compound, symmetry, case, functional, remark, ω_max(Γ) [1/cm], experimental value
orthorhombic Al1 As1 B1 Sb1, Pmm2, -, PBEsol, without LO-TO splitting, 555, -
rock-salt indium mononitride, -, +1.5% biaxial strain in the (001) plane, LAK, without LO-TO splitting, 313, "InN (F-43m): highest zone-centre phonon 457 cm⁻¹ (film, Raman scattering)"
trigonal ordered AlSe0.75S0.25, P3m1, -1.5% biaxial strain in the (0001) plane, PET-OMAD-S+D3(BJ) (machine-learned potential), without LO-TO splitting, 476, -
monoclinic F5 Ge2 O1, C2/m, -, PBE, doubtful; without LO-TO splitting, 738, -
rhombohedral ordered InSe0.5S0.5, R3m, -1.5% uniaxial strain along [0001], PBE+D3(BJ), without LO-TO splitting, 260, -
orthorhombic Mo1 Si2 Ti1, Pmmm, -, PBE, without LO-TO splitting, 421, -
orthorhombic Hg1 Se6 Te2 Zn7, Amm2, -, Stillinger-Weber (force field), without LO-TO splitting, 322, -
orthorhombic C1 N2 Ti3, Immm, -, GFN1-xTB (tight binding), without LO-TO splitting, 538, -